DFT results

compound & symmetry & method & result & experiment \\
\hline
La3RhSn3 & C2/m, no. 12 & DFT (r2SCAN) & largest spin moment within a sphere 0.21 μB & - \\
OsBrCl6 & C2/c & r²SCAN+rVV10 & largest spin moment within a sphere 1.45 μB; best other order less best altermagnet -7.9 meV per magnetic atom & - \\
Rb3MnO3 & P21/c, no. 14 & r²SCAN+U & largest spin moment within a sphere 3.12 μB; best other order less best altermagnet -27 meV per magnetic atom & - \\
MnGe & C2/m, no. 12 & DFT (r2SCAN) & largest spin moment within a sphere 3.80 μB & MnGe (P213): ordered moment = 1.81 μB (for Mn, in a model of a helix of constant moment, at 1.8 K, by neutron diffraction, on a powder) \\
MnPtCu2 & I-4m2, no. 119 & DFT (r2SCAN) & largest spin moment within a sphere 3.94 μB & - \\
CeAgCd2 & Fm-3m, no. 225 & DFT (r2SCAN) & largest spin moment within a sphere 1.02 μB & - \\
Ba2NpSe2S2 & I4/mmm, no. 139 & r²SCAN+rVV10 & largest spin moment within a sphere 2.84 μB & - \\
FePd2Au & P4/mmm & DFT (r2SCAN) & largest spin moment within a sphere 3.57 μB & - \\
Ca6Co(CN2)2N3 & P21212, no. 18 & DFT (r2SCAN) & largest spin moment within a sphere 1.59 μB; best other order less best altermagnet -8.4 meV per magnetic atom & - \\
YMn6In6 & Imm2, no. 44 & DFT (r2SCAN) & largest spin moment within a sphere 3.84 μB; best other order less best altermagnet -34 meV per magnetic atom & - \\
Ti8CoNi3 & P4/mmm, no. 123 & DFT (r2SCAN) & largest spin moment within a sphere 1.23 μB & - \\
RbNpCl6 & P-31c, no. 163 & r²SCAN+U & largest spin moment within a sphere 2.22 μB; best other order less best altermagnet -0.5 meV per magnetic atom & - \\